K3AuO (space group Pm-3m), N substituting for O, 1 in 7
functional: GGA-PBEsol
remark: doubtful
computed widest gap near the Fermi level: 0.330 eV

alpha-ytterbium dihydride (001) surface, 9.8 Å film
functional: GGA-PBEsol
surface energy: 0.96 J/m²

TaVTe5Se3 (space group P1)
functional: GGA-PBE
density: 6.827 g/cm³
mean distance to the nearest neighbour: 2.728 Å
lattice constant a: 6.238 Å
lattice constant b: 6.400 Å
lattice constant c: 6.745 Å
mean distance from Te to its 5 nearest neighbours: 2.973 Å

t-hafnium oxide
functional: GGA-PBEsol
volume: 10.9 Å³ per atom
observed: HfO2 (P21/c): volume = 11.53 Å³/atom (diffraction)

As3Ga2In2Sb (11-20) surface (space group R3m, No. 160), 6.4 Å film
functional: GGA-PBEsol
electron affinity: 4.66 eV

AgNO2 (space group Imm2), sheet, 2 layers
functional: optB86b-vdW
ionization potential: 6.70 eV

GeSi7Ta2W2 (space group Cm, No. 8), aluminum-for-germanium substitution (Al_Ge), 1 in 4
functional: r2SCAN meta-GGA
lattice constant a: 8.012 Å
lattice constant b: 4.609 Å
lattice constant c: 9.192 Å
mean distance from the doped site to its 10 nearest neighbours: 2.671 Å
change in volume per atom: 0.064 %

As3Ga2In (space group Cmc2_1, No. 36)
functional: PBE+D3(BJ)
remark: doubtful: it includes the strain energy of another functional's geometry
energy of formation: -0.24 eV per atom

red mercuric iodide, ultrathin sheet, 5 layers
functional: PBE+D3(BJ)
electron affinity: 4.78 eV

Ge5SSe2Te2 (space group Cm), (010) surface, 4.0 Å film
functional: revTPSS
computed band gap: 0.96 eV

AlAs3Ga2 (space group P1, No. 1), neutral aluminum vacancy (V_Al) (site 1 of 2), 24-atom cell
functional: GGA-PBE
computed widest gap near the Fermi level: 0.508 eV
computed gap between filled and empty levels: 0.000 eV

NbWSi4 (space group C2/m), Ga substituting for Si (next to 2 Nb, 5 Si and 3 W), 12.5% Ga
functional: RPBE
density of states within about 0.4 eV of the Fermi level: 0.307 states/eV per atom